First-principles data

We ran DFT-r2SCAN on TiSiO4 in I41/a (on the lattice of ZrSiO4) and found that its lowest optical phonon at the zone centre (negative if imaginary) is 130.1 cm⁻¹, its mean electronic relative permittivity is 5.950, its long-wavelength refractive index (mean over directions) is 2.439 and its birefringence (extraordinary less ordinary index) is -0.087.

We ran optB86b-vdW on V in Pm-3n and found that its density of states within about 0.2 eV of the Fermi level is 1.371 states/eV per atom.

We ran HISS on Hf2TiN in Cmmm and found that its density of states within about 0.2 eV of the Fermi level is 0.377 states/eV per atom and its mean Fermi velocity is 4.545 10⁵ m/s.

We ran DFT-r2SCAN on InAlPBi in P-4m2 (remark: without LO-TO splitting) and found that its highest zone-center phonon frequency is 361 cm-1.

When MgCsH$_2$F in P4/mmm is calculated with DFT-r2SCAN, the mean electron effective mass is 0.41 m_e.

When Al$_3$InN$_2$As$_2$ in P3m1 (+2.4% shear deformation between [1-100] and [11-20]) is calculated with PBEsol+D3(BJ), the density of states within about 0.2 eV of the Fermi level is 0.075 states/eV per atom.

When AlBN$_2$ in Pmn2$_1$ ((001) in-plane biaxial strain of -1%) is calculated with DFT-r2SCAN, the energy relative to the unstrained cell is 3.388 meV/atom and the mean in-plane stress, positive in tension is -6.463 GPa.

When Zn$_4$Mg in I4/m is calculated with r2SCAN+D4, the density of states within about 0.2 eV of the Fermi level is 0.294 states/eV per atom.

We ran DFT-PBEsol on Zn$_2$Ge$_2$P$_2$SbAs in P1 ((001) in-plane biaxial strain of +2.4%) and found that its calculated band gap is 0.2 eV.

When RhLiF$_4$ in Cmmm is calculated with r2SCAN+D3(BJ) (remark: without LO-TO splitting), the highest zone-center phonon frequency is 578 cm-1.

We ran DFT-r2SCAN on GaIn$_2$PSb$_2$ in P3m1 and found that its density is 5.321 g/cm³, its mean distance to the nearest neighbour is 2.641 Å, its lattice constant a is 4.382 Å, its lattice constant c is 21.54 Å and its mean distance from the P site to its 4 nearest neighbours is 2.620 Å.

We ran PET-OMat-S (machine-learned potential) on IrRuSi2 in Pmn21 and found that its formation energy is -0.6 eV/atom.

When Al$_5$P$_2$AsBi$_2$ in C2 is calculated with optB86b-vdW, the hole mass (harmonic mean over directions) is 0.226 m_e.

We ran SCAN+rVV10 on cotunnite-type CaH$_2$ and found that its formation energy is -0.7 eV/atom. As measured, it has a formation enthalpy of -181.5 kJ/mol (orthorhombic).

When PbSnGe$_3$Si$_3$ in Pm is calculated with SOGGA, the density of states within about 0.4 eV of the Fermi level is 0.118 states/eV per atom.

When orthorhombic NiGe is calculated with DFT-r2SCAN (remark: without LO-TO splitting), the highest zone-center phonon frequency is 279 cm-1.

We ran DFT-PBEsol on Zn$_4$Cu$_2$Au$_4$ZrHf in C2/m and found that its bulk modulus is 141 GPa.

When CsICl$_6$ in R-3m is calculated with HISS+SOC, the calculated band gap is 2.6 eV.

When ZnTaTiC in R3m is calculated with DFT-HSE06 (remark: doubtful: it includes the strain energy of another functional's geometry), the formation energy is -0.6 eV/atom.

We ran r2SCAN-L on Al4PBiSb2 in P-4m2 and found that its hole mass (harmonic mean over directions) is 0.186 m_e.

When Sn$_3$AlPd$_2$ in Pn-3m is calculated with DFT-PBEsol, the shear modulus (Hill average) is 27.84 GPa, the Young's modulus (Hill average) is 76.31 GPa, the highest zone-centre vibration of the computed cell is 193.8 cm⁻¹, the Poisson's ratio (Hill average) is 0.370, the longitudinal speed of sound in a polycrystal is 4.144 km/s and the transverse speed of sound in a polycrystal is 1.880 km/s.

We ran DFT-HSE06 on ScCu$_2$CrN in P4/mmm and found that its density of states within about 0.4 eV of the Fermi level is 0.362 states/eV per atom and its spin polarisation near the Fermi level is -10.18 %.

We ran MACE-MPA-0+D3(BJ) (machine-learned potential) on NbYO$_4$ in P2/c and found that its volume is 12 Å³/atom. As measured, NbYO4 (C2/c) has a volume of 12.36 Å³/atom (diffraction).

When Cd$_2$MgC$_3$N$_6$ in C2/m is calculated with PET-OMAD-S (machine-learned potential), the shear modulus (Hill average) is 25.03 GPa, the Young's modulus (Hill average) is 69.03 GPa, the highest zone-centre vibration of the computed cell is 2055 cm⁻¹, the energy of mixing from MgCN2 and CdCN2 in the R-3m structure is 0.305 meV/atom, the Poisson's ratio (Hill average) is 0.379 and the longitudinal speed of sound in a polycrystal is 5.559 km/s.